DFT results

Formula; Symmetry; System; Theory; Remark; Result; lab value
LiBeN; P213; -; PET-MAD, harmonic (on a structure that the potential relaxed and DFT didn't); -; "lowest zone-center optical phonon frequency (MLIP, imaginary shown as negative) 324 cm⁻¹; highest Γ-point phonon frequency without LO-TO splitting (machine-learning potential) 899 cm⁻¹; phonon ω_min over cell-doubling q (ML potential, < 0 if imaginary) 218 cm⁻¹; frequency of the most unstable phonon mode with a machine-learned interatomic potential (negative, or 0 if all modes are stable) 0 cm⁻¹; upper limit of the phonon spectrum predicted by an ML potential 975 cm⁻¹; average phonon frequency from a machine-learning interatomic potential 549 cm⁻¹"; -
HfPdZn; P-62m; -; DFT-r2SCAN; -; V/N 16.8 Å3/atom; -
BeUN2; Cmcm; -; DFT-r2SCAN; -; "ρ 10.80 g/cm³; decomposition energy ΔEd (compound minus competing phases) 58 meV atom⁻¹; cohesive energy 6.11 eV/atom; DOS at EF 0.09 per eV per atom"; -
Ge3N4; Cmmm; -; DFT-r2SCAN; -; magnetic moment per atom 0.00 μB per atom; -
CeMn2O6; P-31m; -; a Pourbaix diagram (r²SCAN+U, with tabulated energies of ions and oxides); -; "peak proportion of atoms other than oxygen and hydrogen passing into solution or the gas phase in the 0.6 to 1.5 V window at pH 14 67 %; volume ratio of oxygen-containing solid products to the parent phase at its least stable potential between 0.6 and 1.5 V at pH 14 0.4"; -
TaFeP; Pnma; double counting: fixed, kelvin: 600; PBEsol+DMFT at 600 K with a fixed double counting; -; DMFT magnetic-ion character of the band-edge states (lesser of the two edge values, 0 if there is no gap or a broad band defines it) 0.0 %; -
NaNiPO4·H2O; Pmn21; -; r²SCAN+U+rVV10; -; formation energy from the elements -1.85 eV/atom; -
HgC2H6; P21/c; -; r²SCAN+D4; -; formation energy from the elements -0.04 eV/atom; -
BaGe6; R-3c; compare: mixture; LDA against the same mixture; -; E(compound) − E(competing-phase mixture) in DFT-LDA 100 meV atom⁻¹; -
SrMn2O4; R-3m; -; r²SCAN+U+rVV10; the magnetic order is undecided; "maximum local magnetic moment 3.12 Bohr magnetons; saturation magnetisation μ_0M_s 0.00 T"; -
Ca2Ir7Pt2B6; C222; -; DFT-r2SCAN; -; "ρ 13.17 g/cm³; cohesive energy 6.57 eV/atom; DOS at EF 0.17 per eV per atom"; -
U2GeAsTe2; P42/mmc; -; DFT-r2SCAN; the magnetic order is undecided; magnetic moment per atom 0.81 μB per atom; -
Ti3Nb6Se; Cmcm; -; r²SCAN+rVV10; -; "ρ 7.46 g/cm³; cohesive energy 6.05 eV/atom; DOS at EF 1.095 per eV per atom"; -
AgAlSi2P4; I-4; -; HSEsol; -; V/N 19.2 Å3/atom; -
GeB4O8; Ccce; -; r²SCAN+rVV10; -; magnetic moment per atom 0.00 μB per atom; -
Gd3Sn2Si; Cmcm; -; DFT-r2SCAN; -; "ρ 7.77 g/cm³; decomposition energy ΔEd (compound minus competing phases) 40 meV atom⁻¹; cohesive energy 4.66 eV/atom; DOS at EF 0.57 per eV per atom"; -
SrRu2O6; P-31m; double counting: following, kelvin: 600; PBEsol+DMFT at 600 K, paramagnetic; -; "charge gap of the paramagnetic DMFT solution 0.0 eV; largest long-lived local moment along one axis in paramagnetic DMFT 1.5 Bohr magnetons; maximum instantaneous local moment along a single axis (DMFT) 2.13 Bohr magnetons"; SrRu2O6 (P-31m): band gap 0.4 eV (single crystal, 10 K, Ru L3 RIXS)
CaMgZnAs2; P3m1; -; DFT-r2SCAN; -; V/N 22.0 Å3/atom; -
double perovskite Sr2GdNbO6; -; -; DFT-r2SCAN; -; "negative of the energy of reaction with solid silicon 1.50 eV per Si atom; first-step mass gain due to Si uptake 5.9 %"; -
Cs2WS4; Pmn21; -; r²SCAN+rVV10; -; theoretical E_gap 2.48 eV; -
TiRhBi; F-43m; -; DFT-r2SCAN; -; "ρ 9.88 g/cm³; decomposition energy ΔEd (compound minus competing phases) -60 meV atom⁻¹; cohesive energy 4.74 eV/atom"; -
LaRh3B2; P6/mmm; compare: mixture; RPBE; -; "V0 (RPBE) 14.05 Å3/atom; RPBE formation energy -0.656 eV/atom"; volume 13.63 Å³/atom (diffraction)
Tl2AgGaF6; Fm-3m; -; r²SCAN+rVV10; -; bulk modulus B 66 GPa; -
Rb2PtTe2; Immm; -; r²SCAN+rVV10; -; theoretical E_gap 1.16 eV; -
schreibersite (Fe3P); -; -; DFT-PBE; -; "maximum local magnetic moment 2.21 Bohr magnetons; saturation magnetisation μ_0M_s 1.47 T; magnitude of the spin polarization at the Fermi level 32 %; energy gain of the FM state over the most stable alternative spin configuration 49 meV per magnetic atom"; ordered moment 1.25 μB (for Fe, neutron diffraction), saturation magnetisation 1.19 T (tetragonal, 293 K)
breithauptite (NiSb); P63/mmc; -; DFT-r2SCAN; -; "elastic shear modulus 59 GPa; E 153 GPa"; -
chalcopyrite LiInTe2; -; -; r²SCAN+rVV10; -; "ρ 4.79 g/cm³; cohesive energy 3.07 eV/atom"; density 4.87 g/cm³ (tetragonal)
Li4Fe2Ti2O9; Cmmm; compare: mixture; DFT (LDA); -; "DFT-LDA atomic volume 9.34 Å3/atom; E_f (LDA) -2.440 eV/atom; maximum atomic moment m_max within the LDA 3.18 Bohr magnetons"; -
AuCOCl; Cmcm; -; HSE06+D3; -; magnetic moment per atom 0.00 μB per atom; -
Li2NiCoO4; P2/m; -; DFT-r2SCAN; the magnetic order is undecided; magnetic moment per atom 0.12 μB per atom; -
alpha-Ti; -; -; DFT-r2SCAN; -; formation energy from the elements 0.02 eV/atom; -
Mg2Au; Pnma; -; DFT-PBE; -; "elastic shear modulus 23 GPa; E 60 GPa"; -